Calculated properties

crystal & space group & case & method & remark & result & experiment \\
\hline
rhombohedral Sc₃CrO₆ & R3̄, no. 148 & - & optB88-vdW & - & formation enthalpy -3.46 eV atom⁻¹ & - \\
alpha-Ca & - & - & HSEsol & - & Debye temp. 240 K & Debye temperature = 230 K (fcc, low-temperature value) \\
monazite LaPO₄ & - & - & HSE06+D3 & - & cell volume per atom 12.5 Å³/atom & volume = 12.66 Å³/atom (diffraction) \\
hexagonal Ti₃SiC₂ & P6₃/mmc, no. 194 & - & RPBE & - & formation enthalpy -0.79 eV atom⁻¹ & - \\
orthorhombic MoI₂ & Cmce, no. 64 & - & r2SCAN & - & magnetic moment 0.00 μB/atom & - \\
zabuyelite (Li₂CO₃) & C2/c, no. 15 & - & optB86b-vdW & - & a 8.387 angstrom; lattice parameter b 5.002 angstrom; c-axis lattice parameter 6.141 angstrom; angle between the a and c axes 114.73 ° & a = 8.345, b = 4.975, c = 6.16 Å (4 K, neutron powder diffraction, on the paper's own axes) \\
cubic TmPt₂ & Fd3̄m, no. 227 & - & MACE-MPA-0 (a learned potential that was trained on PBE), at its own relaxed structure and not DFT's & - & cell volume per atom 18.6 Å³/atom & volume = 17.97 Å³/atom (diffraction) \\
PdCrO2 & R-3m & - & rVV10 & in its own antiferromagnetic order & magnetic moment 0.00 μB/atom & - \\
RbCaF3 & Pm-3m & - & optB88-vdW & - & cell volume per atom 17.7 Å³/atom & volume = 17.56 Å³/atom (diffraction) \\
lawsonite (CaAl₂Si₂O₇(OH)₂·H₂O) & Cmcm, no. 63 & - & LAK & - & cell volume per atom 8.9 Å³/atom & volume = 8.90 Å³/atom (diffraction) \\
monoclinic Pb₃BiV₃O₁₂ & Cc, no. 9 & - & optB88-vdW & - & a 10.820 angstrom; lattice parameter b 15.294 angstrom; c-axis lattice parameter 9.366 angstrom; angle between the a and c axes 125.28 ° & - \\
monoclinic Ag₂In₂GeSe₆ & Cc, no. 9 & - & MS2 & - & a 12.808 angstrom; lattice parameter b 7.552 angstrom; c-axis lattice parameter 12.727 angstrom; angle between the a and c axes 109.64 ° & a = 12.692, b = 7.492, c = 12.644 Å (on the paper's own axes) \\
Ti4Ni2O & Fd-3m & - & optB86b-vdW & - & formation enthalpy -1.14 eV atom⁻¹ & - \\
cubic LiZnP & F4̄3m, no. 216 & - & revPBE+D3 & - & cell volume per atom 14.5 Å³/atom & volume = 16.08 Å³/atom (diffraction) \\
rhombohedral Cr₂(SO₄)₃ & R3̄, no. 148 & - & PBE & - & calculated Eg 1.82 eV & - \\
B1 PrAs & - & - & r2SCAN & - & a 6.093 angstrom & a = 6 Å (NaCl type (B1)) \\
monoclinic KSi₂P₃ & C2/c, no. 15 & - & revPBE+D3 & - & cell volume per atom 21.6 Å³/atom & volume = 22.44 Å³/atom (296 K, diffraction) \\
rhombohedral NaInO₂ & R3̄m, no. 166 & - & r²SCAN+D4 & - & cell volume per atom 12.3 Å³/atom & - \\
zircon-type TbVO₄ & - & - & MS2 & - & cell volume per atom 13.3 Å³/atom & volume = 13.58 Å³/atom (diffraction) \\
rock-salt KI & - & - & SCAN & - & cell volume per atom 43.8 Å³/atom & volume = 43.78 Å³/atom (diffraction) \\
triclinic AgBiP₂S₆ & P1̄, no. 2 & structure relaxed with r2SCAN+rVV10 & HSE06 & it relaxed far from the starting structure & calculated Eg 1.91 eV & band gap = 1.7 eV (powder, 295 K, diffuse reflectance) \\
orthorhombic CsGdCdSe₃ & Cmcm, no. 63 & - & revPBE+D3 & in its own antiferromagnetic order & magnetic moment 0.00 μB/atom & - \\
rock-salt EuS & Fm3̄m, no. 225 & - & B3LYP & of the electrons alone, at long wavelengths & RI 2.37; birefringence 0.000 & refractive index = 2.42 (cubic, at 4f-5d absorption edge) \\
hcp Tm & - & - & MS2 & 4f moments left out & magnetic moment 0.00 μB/atom & saturation moment per atom = 7.14 μB (extrapolated to 0 K) \\